{"compound": "rhombohedral SrPd₄O₈", "space_group": "R3̄m, #166", "method": "r2SCAN", "lattice constant a [Å]": 6.200, "lattice constant c [Å]": 17.70, "density [g/cm³]": 5.420, "mean distance to the nearest neighbour [Å]": 2.081, "shortest distance from Pd to its first shell of neighbours [Å]": 2.026, "longest distance from Pd to its first shell of neighbours [Å]": 2.142}
{"compound": "tetragonal AuAlS₂", "space_group": "P4₂/m, #84", "method": "PBEsol", "remark": "doubtful: it relaxed to a cell whose proportions differ from the given one's by over 8%; without LO-TO splitting", "highest zone-center phonon [cm-1]": 495}
{"compound": "YNi2B2", "space_group": "Fddd", "system": "+1% uniaxial strain along [001]", "method": "r2SCAN", "lattice constant a [Å]": 5.776, "lattice constant b [Å]": 9.042, "lattice constant c [Å]": 9.385, "density [g/cm³]": 6.177, "mean distance to the nearest neighbour [Å]": 2.115, "shortest distance from Y to its first shell of neighbours [Å]": 2.826}
{"compound": "triclinic C₇H₈O₂Te", "space_group": "P1̄, #2", "method": "rVV10", "formation energy [eV/atom]": -0.20}
{"compound": "trigonal Sc₉In₂GaN₃", "space_group": "P3̄m1, #164", "system": "fixed Ti₉In₂GaN₃ cell", "method": "PBEsol", "reflectance at 589 nm [%]": 43.59, "refractive index at 589 nm": 4.229, "extinction coefficient at 589 nm": 1.627, "refractive index at 193 nm": 2.486, "extinction coefficient at 193 nm": 2.030}
{"compound": "monoclinic MgGeIn₂Sb₂O₈", "space_group": "Cm, #8", "method": "r2SCAN", "volume [Å³/atom]": 15.6}
{"compound": "tetragonal CaPd₂SiP", "space_group": "I4mm, #107", "method": "WC", "computed band gap [eV]": 0.00}
{"compound": "trigonal Cd₄STe₃", "space_group": "P3m1, #156", "method": "TM", "volume [Å³/atom]": 32.0}
{"compound": "La2C2N4ClF", "space_group": "Pm", "method": "HSE06", "lattice constant a [Å]": 5.409, "lattice constant b [Å]": 3.881, "lattice constant c [Å]": 7.318, "density [g/cm³]": 4.475, "mean distance to the nearest neighbour [Å]": 1.782, "β of the conventional cell [°]": 95.15}
{"compound": "monoclinic Co₂AgNi₅", "space_group": "P2, #3", "system": "(001) plane strained biaxially by +1.5%", "method": "PBEsol", "density of states within about 0.2 eV of the Fermi level [states/eV per atom]": 1.289, "spin polarisation near the Fermi level [%]": -74.03, "largest spin moment on one atom [μB]": 1.728, "energy relative to the unstrained cell [meV/atom]": 5.969, "mean in-plane stress, positive in tension [GPa]": 5.679}
{"compound": "orthorhombic Ru₄Co₂PdNi", "space_group": "Amm2, #38", "method": "PET-OMat-S (machine-learned potential)", "bulk modulus [GPa]": 228}
{"compound": "monoclinic Ti₃Se₄", "space_group": "C2/m, #12", "system": "[001] axis strained uniaxially by +0.75%", "experimental value": "unstrained Ti3Se4 (C2/m): band gap 0 eV (metallic, no gap)", "method": "PBEsol+DMFT", "computed band gap [eV]": 0.00}